Calculated properties

Calculations on Mg2CaAs2 (space group P-3m1, #164) (under 2 GPa pressure) with HSE06@PBE yield a calculated band gap of 1.88 eV.
When Al4C3 (R-3m) is measured, the volume is 11.42 Å³/atom (diffraction). With PBE+D3(BJ), we obtain for rhombohedral aluminum carbide an average volume per atom of 11.3 Å^3/atom.
As measured, MgCO3 (R-3c) has a bulk modulus of 102.8 GPa (magnesite, 298 K). Calculations on magnesite (magnesium carbonate) with PET-OMAD-S (machine-learned potential) yield a bulk modulus B of 110 GPa.
With DFT (PBEsol), we obtain for GaAlP2 (space group P3m1) (-1% uniaxial strain along [0001]) an average strain perpendicular to the loading direction of 0.197 %.
With PBE+D3(BJ), we obtain for B32 GaLi (remark: doubtful) a density of states within about 0.2 eV of the Fermi energy of 0.118 states/eV per atom.
With SCAN, we obtain for bcc potassium a density of states within about 0.4 eV of the Fermi energy of 0.730 states/eV per atom.
Measurements on unstrained Cu2BaS2 (I4/mmm) find a thermal conductivity of 0.86 W/(m K) (polycrystal, 295 K, laser flash) and a thermal conductivity of 0.6 W/(m K) (polycrystal, 295 K, total thermal conductivity). Calculations on β-Cu2BaS2 (+1% (001) biaxial strain) with DFT (PBEsol) yield a lowest Γ-point phonon frequency excluding acoustic modes (imaginary reported as negative) of 75.08 cm⁻¹, a lattice thermal conductivity (κxx + κyy + κzz)/3 at 300 K of 1.612 W m-1 K-1, a κL (⊥ c, 300 K) of 1.715 W m-1 K-1, a κph ∥ c at 300 K of 1.407 W m-1 K-1 and a Tr(κL)/3 at 300 K with zero isotopic mass variance of 1.616 W m-1 K-1.
In experiments on CuAlO2 (R-3m) at ambient pressure, the static permittivity is 9.3 (single crystal, in the basal plane, infrared reflectance and fringe fit). Calculations on delafossite cuprous aluminate (space group R-3m, #166) (under 4 GPa pressure) with DFT (PBEsol) yield a static εr of 9.5.